Computed values

Compound  Symmetry  System  Method  Remark  Result  experiment
orthorhombic CaMgTi₄O₁₀  Amm2, No. 38  uniaxial strain ε = -1% along [001]  HSE06 hybrid DFT  -  computed smallest direct gap 4.706 eV; hole mass (harmonic mean over directions) 2.164 m_e  -
triclinic C₁₇Fe₅PtO₁₆  P1̄, No. 2  -  HSE06+D3  -  computed smallest direct gap 2.582 eV  -
monoclinic Rb₆GaBAs₄  C2, No. 5  lattice parameters set to Cs₆GaBAs₄ values  DFT (PBEsol)  -  computed smallest direct gap 1.133 eV  -
triclinic C₁₈H₁₄O₂Se₂  P1̄, No. 2  under biaxial strain of +1.5% in the (010) plane  HSE06+D3(BJ)  -  computed smallest direct gap 1.545 eV  -
CaAgTeF  P4/nmm  -0.5% uniaxial strain along [001]  DFT (PBEsol)  -  computed smallest direct gap 1.337 eV  -
rhombohedral CsYCl₂Br₂  R3m, No. 160  lattice parameters set to RbYCl₂Br₂ values  HSE06@PBE  -  computed smallest direct gap 5.713 eV  -
monoclinic C₆H₁₄N₈NiO₂  P2₁/c, No. 14  at a pressure of 2 GPa  r²SCAN+rVV10  -  computed smallest direct gap 1.571 eV  -
chalcopyrite silver thiogallate  I4̄2d, No. 122  (100) biaxial strain, ε∥ = +3.6%, ε⊥ = 0  r²SCAN0  -  computed smallest direct gap 2.978 eV; median energy of the optical transitions 7.753 eV  unstrained AgGaS2 (chalcopyrite, I-42d): band gap = 2.75 eV
rock-salt strontium sulphide  -  -  HSE06 hybrid DFT  -  computed smallest direct gap 3.998 eV  smallest direct gap = 4.83 eV (NaCl structure, 2 K, at X)
rhombohedral Ca₄P₂HBr  R3̄m, No. 166  -  DFT (PBEsol)  -  computed smallest direct gap 1.677 eV  -
triclinic C₂₄H₁₂B₂N₄S₄  P1̄, No. 2  at a pressure of 1 GPa  DD-r²SCANH  doubtful: the k-mesh, or the interpolation on it, may be too coarse  computed smallest direct gap 1.413 eV  -
trigonal AlInN₂  P3m1, No. 156  -  GW (G₀W₀@LDA)  -  computed smallest direct gap 2.013 eV  Al0.5In0.5N (alloy, wurtzite, P63mc): optical gap = 2.56 eV (film, sputtered on sapphire, degenerate n-type 10^20-10^21 cm-3, Burstein-Moss shifted)
Pb2SnO4  I4/mmm  at 12 GPa  GW (G₀W₀@PBEsol)  -  computed smallest direct gap 2.761 eV  -
C6H10S2  P21/c  +0.75% biaxial strain in the (001) plane  rVV10  -  computed smallest direct gap 3.077 eV  -
monoclinic HgScAlSe₂Te₂  C2, No. 5  -  GW (G₀W₀@HSE06)  -  computed smallest direct gap 2.399 eV  -
trigonal Hf₂SnS₄Se₂  P3m1, No. 156  under biaxial strain of +0.75% in the (0001) plane  r²SCAN+D3(BJ)  -  computed smallest direct gap 1.688 eV  -
quartz-type germania  -  -  WC  -  computed smallest direct gap 3.022 eV  band gap = 6.6 eV (hexagonal, quartz type)
rhombohedral MgZn₆S₆Se  R3m, No. 160  under biaxial strain of -1% in the (0001) plane  HSE06 hybrid DFT  -  computed smallest direct gap 2.795 eV  -
BaSrTiS4  I4mm  on the lattice of BaSrZrS4  B3PW91  -  computed smallest direct gap 1.357 eV  -
NaSnCl3  Cm  -  HSE06 hybrid DFT  -  computed smallest direct gap 4.178 eV  -
tetragonal SnGe₂SiSe₈  P4̄, No. 81  -  HSE06 hybrid DFT  -  computed smallest direct gap 2.356 eV; median energy of the optical transitions 5.508 eV  -
monoclinic Ba₂BiTaO₆  C2/m, No. 12  -  SCAN  -  computed smallest direct gap 2.814 eV  Ba2BiTaO6 (R-3): band gap = 3.2 eV (film, 40 nm, optical absorption)
orthorhombic zirconium orthosilicate  Cmmm, No. 65  -  WC  -  computed smallest direct gap 1.461 eV  -
monoclinic Be₂F₃I  Cm, No. 8  uniaxial strain ε = +0.5% along [010]  DFT-LDA  -  computed smallest direct gap 5.021 eV  -
S  Pnnm  +3% biaxial strain in the (001) plane, other dimensions held  r²SCANh  -  computed smallest direct gap 3.325 eV  -
monoclinic Mg₂SnSi₂O₈  C2/m, No. 12  -  B3LYP  -  computed smallest direct gap 6.168 eV  -
rhombohedral Cd₂AlIn₃Se₈  R3̄m, No. 166  -  PBEsol+D3(BJ)  -  computed smallest direct gap 0.355 eV  -
monoclinic WSSe  Cm, No. 8  -  DFT-LDA  -  computed smallest direct gap 1.502 eV  WSSe (alloy, P63/mmc): optical gap = 1.77 eV (1 layer, micro-photoluminescence peak)
triclinic Cd₃Hg₅O₈  P1, No. 1  -  evGW0@PBEsol  -  computed smallest direct gap 1.403 eV  -
tetragonal niobium pentafluoride  P4/n, No. 85  at a pressure of 3 GPa  HSE06+D3  -  computed smallest direct gap 7.126 eV  -
orthorhombic yttrium scandate  Pnma, No. 62  -  evGW0@r²SCAN  -  computed smallest direct gap 7.241 eV; median energy of the optical transitions 11.27 eV  -
monoclinic Ag₃InP₂O₈  C2/m, No. 12  under biaxial strain of +3% in the (001) plane  AK13  -  computed smallest direct gap 2.763 eV  -